DFT results

[PET-OMat-S (machine-learned potential)] Al2GaSb2As (P3m1): lowest optical phonon at the zone centre (negative if imaginary) = 44.71 cm⁻¹
[vdW-DF-cx] fluorite-type Al2Cu: volume = 15.8 Å³/atom [expt.: Al2Cu (I4/mcm): volume 14.96 Å³/atom (diffraction)]
[optB88-vdW] ordered CoGe0.25Si0.75 (P2_1): volume = 12.3 Å³/atom
[PET-OMAD-S (machine-learned potential)] Zn3HgSSe2Te (Pm): formation energy = -0.47 eV/atom